DFT results

TiHfBC in Pc, No. 7, 2:2 superlattice by PBEsol -> formation energy from the elements -0.64 eV/atom
AlSb by PBE -> density 4.082 g/cc, average nearest-neighbor distance ⟨dNN⟩ 2.698 Å, a 6.232 Å, avg. distance from Sb to its 4 NNs 2.698 Å; vs experimental value: density = 4.3 g/cm³ (zincblende, 300 K), a = 6.136 Å (zincblende, 298 K)
Li2CuHgSb2 in P3m1, 1 + 1 superlattice by SevenNet-0 (machine-learned potential) -> K0 52 GPa
In4P2SbAs in P-4m2, 2 + 2 superlattice by PBEsol -> average volume per atom 28.3 A^3/atom
TaS2, sheet by PBE+D3(BJ) -> formation energy from the elements -1.06 eV/atom
Zn2PBr, nanosheet, bilayer, 180° twist, Br on top of P by RPBE (remark: doubtful) -> electron affinity χ 3.91 eV
InMnNiCu in P4/mmm, No. 123, 2:2 superlattice by LDA -> magnetic moment 0.96 Bohr magnetons per atom
CdMgZn2Se4 in P-42m by PET-MAD-S 1.6 (machine-learned potential) -> formation energy from the elements -0.98 eV/atom
Mo2Hf2CN3 in P3m1, No. 156 by PBE -> density 11.14 g/cc, average nearest-neighbor distance ⟨dNN⟩ 2.227 Å, a 3.002 Å, c lattice constant 11.51 Å, avg. distance from Hf to its 6 NNs 2.293 Å
AlTi in P-6m2, No. 187, 1:1 superlattice by TPSS -> Drude plasma energy ħω_p averaged over directions 4.708 eV, Drude ħω_p (ab-plane component) 5.172 eV, ħω_p,c 3.603 eV, orientationally averaged ρλ figure of merit 7.950 10⁻¹⁶ Ω m², (ρλ)_ab 6.791 10⁻¹⁶ Ω m², ρλ along the c-axis 12.07 10⁻¹⁶ Ω m²
WTeO6 in R-3, 1 + 1 superlattice by r2SCAN -> direction-averaged hole mass mh (harmonic mean) 4.492 mₑ
GeBiSbSe4, nanosheet by HSE06 (remark: doubtful) -> electron affinity χ 4.79 eV
Nb2VTaN4 in Pmm2, No. 25, 2:2 superlattice by LDA -> density 9.894 g/cc, average nearest-neighbor distance ⟨dNN⟩ 2.138 Å, a 2.874 Å, b lattice parameter 5.580 Å, c lattice constant 9.917 Å, avg. distance from Ta to its 6 NNs 2.159 Å
L10 PdNi, 1:1 superlattice by RPBE -> mean density of states in a window of roughly ±0.4 eV centred on EF 1.514 states/eV per atom, DOS spin polarization near EF -65.79 %, maximum site-projected spin moment 0.875 μB
cubic SrTiO3 in Pm-3m by PBEsol -> average volume per atom 11.8 A^3/atom; vs experimental value: volume = 11.85 Å³/atom (diffraction)
ordered GaP0.25As0.5Sb0.25 in Amm2, No. 38 by PBE -> average volume per atom 24.5 A^3/atom